DFT results

We ran HSE06 on BaV2O5(SeO3) in Pnma and found that its calculated least direct gap is 3.32 eV and its calculated band gap with spin-orbit coupling is 3.25 eV. Experimentally, it has a band gap of 2.13 eV (powder, UV-vis diffuse reflectance). When EuPt<sub>2</sub>(SO<sub>4</sub>)<sub>4</sub> in C2/m, no. 12 is calculated with HSE06, the calculated least direct gap is 0.17 eV. We ran HSE06 on LiAlF<sub>4</sub> (lithium tetrafluoroaluminate) in C2/c, no. 15 and found that its calculated least direct gap is 9.95 eV and its calculated band gap with spin-orbit coupling is 9.95 eV. When SiO<sub>2</sub> (silica) in C2/c, no. 15 is calculated with r²SCAN, the calculated least direct gap is 6.44 eV. Experimentally, SiO2 (P42/mnm) has an optical gap of 8.75 eV (single crystal, 290 K, optical absorption threshold). We ran HSE06 on DyTm5N6 in C2/m (remark: 4f levels left out) and found that its calculated least direct gap is 1.50 eV. We ran HSE06 on the barium europium aluminum oxide BaEuAl<sub>4</sub>O<sub>8</sub> in P-31m, no. 162 and found that its calculated least direct gap is 2.21 eV. We ran HSE06 on Ca<sub>3</sub>(BO<sub>3</sub>)P in P6<sub>3</sub>/mmc, no. 194 and found that its calculated least direct gap is 3.30 eV and its calculated band gap with spin-orbit coupling is 3.30 eV. When LuSBr in Pmmn is calculated with GW (G0W0@r2SCAN), the calculated least direct gap is 4.62 eV, the quasiparticle weight at valence top is 0.79, the quasiparticle weight at conduction bottom is 0.81, the calculated band gap with spin-orbit coupling is 4.54 eV and the calculated least direct gap with spin-orbit coupling is 4.54 eV. When CoFeN2 in R3m is calculated with HSE06, the calculated least direct gap is 0.91 eV. We ran HSE06 on Sr7GeN6 in Pbcn and found that its calculated least direct gap is 2.17 eV and its calculated band gap with spin-orbit coupling is 2.15 eV. When ZnNiP4O12 in C2/c is calculated with HSE06, the calculated least direct gap is 6.15 eV. We ran r2SCAN+rVV10 on the thallium cadmium iodide Tl<sub>3</sub>Cd<sub>2</sub>I<sub>7</sub> in Pbam, no. 55 and found that its calculated least direct gap is 2.17 eV and its calculated band gap with spin-orbit coupling is 1.87 eV. When the potassium thallium chromium chloride K<sub>2</sub>Tl<sub>2</sub>CrCl<sub>6</sub> in C2/m, no. 12 is calculated with r2SCAN+U+rVV10, the calculated least direct gap is 1.67 eV and the calculated band gap with spin-orbit coupling is 1.61 eV. When the barium tungsten sulfide BaWS<sub>4</sub> in I4<sub>1</sub>/a, no. 88 is calculated with HSE06, the calculated least direct gap is 2.34 eV, the calculated band gap with spin-orbit coupling is 2.27 eV and the calculated least direct gap with spin-orbit coupling is 2.34 eV. We ran HSE06 on NaH2F3 in Pnma and found that its calculated least direct gap is 9.65 eV and its calculated band gap with spin-orbit coupling is 9.64 eV. When NbCl<sub>4</sub> (niobium tetrachloride) in C2/m, no. 12 is calculated with HSE06, the calculated least direct gap is 2.05 eV and the calculated band gap with spin-orbit coupling is 2.01 eV. We ran HSE06 on NdP<sub>3</sub>O<sub>9</sub>·3H<sub>2</sub>O in P-6, no. 174 (remark: 4f levels left out) and found that its calculated least direct gap is 7.65 eV. When the cesium gold bromide Cs<sub>4</sub>AuBr<sub>3</sub> in Cmmm, no. 65 is calculated with HSE06, the calculated least direct gap is 4.10 eV, the calculated band gap with spin-orbit coupling is 3.92 eV and the calculated least direct gap with spin-orbit coupling is 4.04 eV. When C<sub>13</sub>H<sub>14</sub>O<sub>5</sub> in P2<sub>1</sub>, no. 4 is calculated with r2SCAN+rVV10, the calculated least direct gap is 4.18 eV. When C7H12AgNO3S in C2 is calculated with r2SCAN+rVV10, the calculated least direct gap is 3.54 eV. When PbCu<sub>4</sub>(SeO<sub>3</sub>)<sub>4</sub>Br<sub>2</sub> in C2/c, no. 15 is calculated with r2SCAN+U, the calculated least direct gap is 1.56 eV and the calculated band gap with spin-orbit coupling is 1.39 eV. We ran HSE06 on stannite-type copper zinc silicon sulfide and found that its calculated least direct gap is 2.55 eV and its calculated band gap with spin-orbit coupling is 2.53 eV. Measurements on Cu2ZnSiS4 (wurtz-stannite, Pmn21) find a smallest direct gap of 3.32 eV (300 K). Measurements on Cu2ZnSiS4 (β) find an optical gap of 3.2 eV (powder, approximate, edge from α/β mixture, diffuse reflectance). We ran HSE06 on the thallium calcium scandium bromide TlCaScBr<sub>6</sub> in P-31c, no. 163 and found that its calculated least direct gap is 3.88 eV, its calculated band gap with spin-orbit coupling is 3.67 eV and its calculated least direct gap with spin-orbit coupling is 3.75 eV. When the magnesium cadmium sulfide MgCd<sub>2</sub>S<sub>3</sub> in Cmc2<sub>1</sub>, no. 36 is calculated with HSE06, the calculated least direct gap is 2.94 eV and the calculated band gap with spin-orbit coupling is 2.92 eV.